DFT (PBEsol) gives hexagonal Ni2LaSi3 (P6/mmm) (ε_biax = +2.4% in the (0001) plane) a mean atomic volume of 15.3 Å^3/atom. DFT (PBE) predicts that tetragonal NiPtCo2Fe2 (P4mm) (ε_biax = +1.2% in the (001) plane) has a mean atomic volume of 12.2 Å^3/atom. DFT (LDA) predicts that rutile (TiO2) (ε_biax = +1% in the (001) plane) has a mean atomic volume of 10.2 Å^3/atom. In experiments on unstrained TiO2 (P42/mnm), the volume is 10.39 Å³/atom (300 K, diffraction). DFT (PBEsol) predicts that SbAlP2 (Cm) has a mean atomic volume of 23.2 Å^3/atom. DFT (PBE) predicts that rhombohedral Zn3CdMgO5 (R3m) (ε_biax = -3% in the (10-10) plane) has a mean atomic volume of 12.8 Å^3/atom. revPBE predicts that orthorhombic Nb2Ta2C2TeS (Pmm2) (uniaxial [010] strain of +1%) has a mean atomic volume of 15.2 Å^3/atom. PBE+D3 predicts that B2 MgAg (Pm-3m) (at 12 GPa) has a mean atomic volume of 16.0 Å^3/atom. Experimentally, MgAg (Pm-3m) at ambient pressure has a volume of 16.85 Å³/atom (diffraction). DFT (r2SCAN) gives PtCu2Al3 (Fmm2) (at 4.5 GPa) a mean atomic volume of 13.6 Å^3/atom. DFT (PBEsol) gives orthorhombic Cd3SSe2 (Imm2) a mean atomic volume of 27.0 Å^3/atom. DFT (PBEsol) predicts that cubic TaBaO3 (Pm-3m) has a mean atomic volume of 13.6 Å^3/atom. PBE+D3(BJ) predicts that orthorhombic Mo2WTaS8 (Pmm2) (uniaxial [100] strain of +1.2%) has a mean atomic volume of 17.8 Å^3/atom. DFT (PBE) gives tetragonal AlZn2Ni3 (P4/mmm) a mean atomic volume of 12.1 Å^3/atom.